DFT results

- Sr2CuCrO4 in P4/mmm: DFT-PBE (remark: not the ground state) density of states within about 0.2 eV of the Fermi level 0.337 states/eV per atom, spin polarisation near the Fermi level 67.21 %, largest spin moment on one atom 2.836 μB
- I-AuBr: PBE+D3(BJ) lattice constant a 7.008 Å, lattice constant c 9.088 Å, density 8.240 g/cm³, mean distance to the nearest neighbour 2.438 Å, shortest distance from Br to its first shell of neighbours 2.438 Å, longest distance from Br to its first shell of neighbours 2.438 Å [experiment: a = 6.94, c = 9.252 Å (diffraction); AuBr (phase not stated): density 7.9 g/cm³]
- orthorhombic Cu$_2$GeSe$_3$, (001) biaxial strain, ε = -1%: PBE+D3 computed band gap 0.0 eV [experiment: unstrained Cu2GeSe3 (Imm2): band gap 0.78 eV (direct)]
- Ba$_2$InNbO$_6$ in Amm2: HSE06@PBE computed band gap 3.5 eV
- YAlN$_2$ in P$\bar{3}$m1: DFT-PBE (remark: doubtful: it includes the strain energy of another functional's geometry) energy of formation -1.2 eV per atom
- Zn$_5$Al$_3$ in F222: PET-OMat-S (machine-learned potential) shear modulus (Hill average) 9.51 GPa, Young's modulus (Hill average) 27.18 GPa, Poisson's ratio (Hill average) 0.428, longitudinal speed of sound in a polycrystal 3.755 km/s, transverse speed of sound in a polycrystal 1.330 km/s, elastic Debye temperature 179.6 K
- MoNbS$_2$Se$_2$ in P3m1: PBE+D3(BJ) energy of formation -0.9 eV per atom
- C11b TaNi$_2$, (100) biaxial strain, ε = +0.75%: DFT-PBE (remark: without LO-TO splitting) top optical phonon 241 cm⁻¹
- cubic Mn3Ga in Fm-3m: PET-OMat-S (machine-learned potential) (remark: not the ground state) energy of formation -0.1 eV per atom
- CrSBr in Pmmn: DFT-HSE06 computed band gap 1.8 eV [experiment: optical gap 1.34 eV (295 K, exciton resonance from polarised reflectance)]
- ScGaN$_2$ in R$\bar{3}$m: MACE-MPA-0+D3(BJ) (machine-learned potential) volume 10 Å³ per atom
- Hg$_5$STe$_4$ in R3m: PBEsol0 computed band gap 0.6 eV